Simulation summary

HSE06 gives Cu2InBSe4 (Fmm2) a theoretical band-gap energy of 0.85 eV.
PBEsol predicts that Sr2VGeO6 (Fm-3m, No. 225) (applied [001]–[110] shear of +0.75%) (remark: doubtful: the cells may differ in a second way, such as a distortion that only some of them made, so their differences needn't come from the stated change) has a theoretical band-gap energy of 0.00 eV.
SOGGA predicts that Ta3Ti3In2 (I4mm, No. 107) has a theoretical band-gap energy of 0.00 eV.
r2SCAN predicts that AlAsSSe3 (P1, No. 1) has a theoretical band-gap energy of 1.21 eV.
revPBE0 gives CdMnSSe (Pmm2, No. 25) (ferromagnetic configuration) a theoretical band-gap energy of 2.39 eV.
B1WC gives KO (Cmce, No. 64) (ε_[100] = -1.5%, uniaxial) (remark: doubtful: the k-points may have missed a band edge, or a crossing of bands) a theoretical band-gap energy of 4.05 eV.
r2SCAN gives Pt2Au3 (R-3m, No. 166) (under an applied pressure of 2 GPa) a theoretical band-gap energy of 0.00 eV.
As measured, unstrained TiO2 (anatase, I41/amd) has a band gap of 3.18 eV. GFN1-xTB (tight binding) gives anatase (TiO2) (ε_[100] = -1.5%, uniaxial) a theoretical band-gap energy of 1.69 eV.
In the lab, Mn2Ga2S5 (P-3m1) shows a band gap of 1.58 eV (powder, diffuse reflectance). HSE06 gives Mn2Ga2S5 (P-3m1, No. 164) (ferromagnetic configuration) a theoretical band-gap energy of 1.14 eV.
BEEF-vdW predicts that Pd8SeS (P-4, No. 81) (ε_[100] = -0.8%, uniaxial) has a theoretical band-gap energy of 0.00 eV.
HSE06+D3 gives CB4Cl6O (R3m) (at 4 GPa) a theoretical band-gap energy of 5.19 eV.
evGW0@PBEsol gives Rb2AsSnH (P21/m) a theoretical band-gap energy of 1.36 eV.
B1WC gives GeSiO4 (Cmmm) a theoretical band-gap energy of 5.06 eV.
PBEsol gives Y3Si7 (Cmmm, No. 65) (with the lattice vectors of Y3Ge7) a theoretical band-gap energy of 0.00 eV.
PBEsol gives NiCr2SnO6 (R3, No. 146) (+1.5% biaxial (11-20) strain at constant perpendicular cell length) a theoretical band-gap energy of 0.94 eV.
HSE06 gives AgCuAl2Se4 (Amm2, No. 38) a theoretical band-gap energy of 1.77 eV.
HSE06 gives TiCo2As2 (P-3m1) (+1.5% uniaxial strain along [1-100]) a theoretical band-gap energy of 0.00 eV.
revPBE0 gives C4H10N2O2 (Pnma, No. 62) (+1.6% biaxial (100) strain at constant perpendicular cell length) a theoretical band-gap energy of 6.94 eV.
MS1 predicts that Cu2NiSn (R3m, No. 160) (under an applied pressure of 10 GPa) has a theoretical band-gap energy of 0.00 eV.
As measured, unstrained KSnAs (P63mc) has an optical gap of 0.65 eV (from a Tauc plot for an indirect gap, at an unstated temperature, by diffuse reflectance). SCAN predicts that KSnAs (P6_3mc, No. 186) (+2% biaxial (10-10) strain at constant perpendicular cell length) has a theoretical band-gap energy of 0.46 eV.
r2SCAN-L predicts that ScPt2Hg (P4/mmm) has a theoretical band-gap energy of 0.00 eV.
r2SCAN predicts that Ti2RhAl5 (C2/m) has a theoretical band-gap energy of 0.00 eV.
HSE06 predicts that Sc2FeAlC (P4/mmm) (at 6 GPa) has a theoretical band-gap energy of 0.00 eV.
LAK gives Ru2NiPdSi2 (P4/mmm, No. 123) a theoretical band-gap energy of 0.00 eV.
In the lab, unstrained InGaS3 (P61) shows a band gap of 2.73 eV (imaging spectroscopic ellipsometry). HSE12s gives InGaS3 (P6_1, No. 169) (ε_[0001] = -4.5%, uniaxial) a theoretical band-gap energy of 3.33 eV.
Measurements on unstrained PbTe (NaCl type, Fm-3m) find a band gap of 0.29 eV (at L). PBEsol gives PbTe (P63/mmc) (+2% uniaxial strain along [0001]) a theoretical band-gap energy of 0.00 eV.
LDA predicts that Ru3Ga2B2 (Cmmm) has a theoretical band-gap energy of 0.00 eV.
HSE06 gives LuAlH6 (R-3m) (at 4 GPa) a theoretical band-gap energy of 3.10 eV.
rMS-RPBEl predicts that W3Co4Ag (P3m1, No. 156) has a theoretical band-gap energy of 0.00 eV.
r2SCAN gives HfMnSb (P4/nmm, No. 129) a theoretical band-gap energy of 0.00 eV.
LAK predicts that C2MgN2Se2 (P2_1/c, No. 14) has a theoretical band-gap energy of 3.49 eV.
As measured, GaSb (zinc blende, F-43m) has a band gap of 0.81 eV (0 K, temperature-dependent photoluminescence). WC gives NaCl-type GaSb a theoretical band-gap energy of 0.00 eV.